Computed values

Within r2SCAN0, Sr2MgBi2 (Cmc21) is found to have a calculated Eg of 1.88 eV. rhombohedral Rb₃Al₂GaBi₃H₃ (R3) (uniaxial [11̄00] strain of +2%) was studied in GW (G₀W₀@r2SCAN), where its calculated Eg equals 0.89 eV. monoclinic HfSnS₄ (Cm) was studied in HISS, where its calculated Eg equals 2.38 eV. Within r2SCAN+rVV10, rhombohedral RbIrSe₂ (R3̄m) is found to have a calculated Eg of 1.20 eV. Within HISS, trigonal Ir₂Ni (P3̄m1) (uniaxial [112̄0] strain of +1%) is found to have a calculated Eg of 0.00 eV. TiCu4Al (Cmmm) was studied in HSEsol, where its calculated Eg equals 0.00 eV. Within HSE06, tetragonal Cs₂SeCl₄Br₂ (I4/mmm) ((001) biaxial strain, ε = +3%) is found to have a calculated Eg of 2.90 eV. trigonal HfRuI₆ (P3̄1m) was studied in rVV10, where its calculated Eg equals 1.01 eV. Within HSE06, LaLu3S8 (P1) is found to have a calculated Eg of 2.82 eV. Within PBEsol+D3(BJ), triclinic As₃P (P1̄) is found to have a calculated Eg of 0.00 eV. Within HISS, In2Ga2AlAs5 (I-4m2) is found to have a calculated Eg of 1.56 eV. Experimentally, Ga0.2In0.8N (alloy, P63mc) has a band gap of 0.98 eV (film, 10 K, photoluminescence). orthorhombic GaIn₄N₅ (Imm2) was studied in GW (G₀W₀@r2SCAN), where its calculated Eg equals 0.36 eV. Within r2SCAN+rVV10+SOC, AgCuAl2Te4 (I-4) (+3% biaxial strain in the (100) plane) is found to have a calculated Eg of 1.27 eV. Ta2Ni4Al3Ga3 (I4/mmm) was studied in r²SCAN, where its calculated Eg equals 0.00 eV. Within WC, SiSn (P-6m2) (+2% biaxial strain in the (0001) plane) is found to have a calculated Eg of 0.00 eV. monoclinic Rb₂HfCl₂I₄ (C2/m) was studied in optB86b-vdW, where its calculated Eg equals 2.29 eV.